Simulation summary

PBEsol predicts that a neutral vacant Ta site in TaVO5 (space group #26) (28-atom cell) has a mean outward displacement of first-shell atoms from the defect site of -0.005 Å and a maximum atomic displacement in the host lattice of 0.807 Å.

r2SCAN predicts that a substitutional K impurity at the Sr site in Sr2IrNiO6 (space group #87) (1 in 8) has a maximum atom-resolved spin moment of 1.775 Bohr magnetons.

r2SCAN gives LaScNiP2 (space group P63mc) a lattice parameter along the a axis of 4.024 Å, a c-axis length of 13.57 Å, a calculated density of 5.315 g/cc, a mean nearest-neighbour distance of 2.567 Å and a separation of the closest pair of atoms of 2.376 Å.

PBEsol predicts that Zr6Fe7 (space group #166) has an elastic stiffness constant C13 of 101.9 GPa, an elastic stiffness constant C33 of 223.6 GPa, an elastic stiffness constant C44 of 44.95 GPa, a maximum atom-resolved spin moment of 1.543 Bohr magnetons, a VRH Poisson's ratio of 0.339 and a polycrystalline longitudinal elastic wave velocity vl of 5.085 km s⁻¹.

optPBE-vdW gives the (010) surface plane of Ti6CoCu5 (space group #35) (19.4 Å film) a density of states within about 0.2 eV of the Fermi energy of 0.698 states/eV per atom.

optB88-vdW predicts that the (10-10) surface plane of MnIr3Al2 (space group #164) (11.0 Å film) has a workfunction of 4.66 eV.

PBEsol predicts that HfNi5 (space group #216) has an E_f of -0.35 eV per atom.

TM gives a substitutional C impurity at the O site in zinc orthosilicate (space group #122) (1 in 16) (remark: doubtful: it includes the strain energy of another functional's geometry) a ΔE_sub of 7.38 eV.

BEEF-vdW predicts that the (110) surface plane of nickel monoboride (space group #62) (7.8 Å film) has a calculated band-gap energy of 0.00 eV. In the lab, bulk NiB (Cmcm) shows a band gap of 0 eV (metallic, no gap).

optB88-vdW gives Mo substituting for Nb in Nb8Fe2PdSb4 (space group C2) (1 in 16) a density of states within about 0.4 eV of the Fermi energy of 0.783 states/eV per atom.

r2SCAN+SOC gives a substitutional Sr impurity at the Y site in YCuSe2 (space group #14) (1 in 8) (remark: doubtful: it includes the strain energy of another functional's geometry) a ΔE_sub of 1.06 eV.

HSE06 gives a substitutional I impurity at the Te site (site 1 of 2) in NbMo3Se6Te2 (space group #156) (1 in 8) (remark: doubtful: it includes the strain energy of another functional's geometry) a ΔE_sub of 1.29 eV.

HSE06 gives the (001) surface plane of Co8Ga (space group #139) (3.5 Å film) a calculated band-gap energy of 0.00 eV.

HSE06+D3 gives γ′-gallium(II) selenide a calculated band-gap energy of 1.76 eV. In the lab, GaSe (layered bulk, P-6m2) shows a band gap of 2.1 eV (photoluminescence).

HISS predicts that the (100) surface plane of Tl3In2I5 (space group #12) (14.0 Å film) (remark: doubtful: the cells may differ in a second way, such as a distortion that only some of them made, so their differences needn't come from the stated change) has a calculated minimum direct energy gap of 2.937 eV.

MACE-MPA-0 (machine-learned potential) gives Pd2Mn2PtNi2 (space group Amm2) (remark: not the ground state) an E_f of -0.15 eV per atom.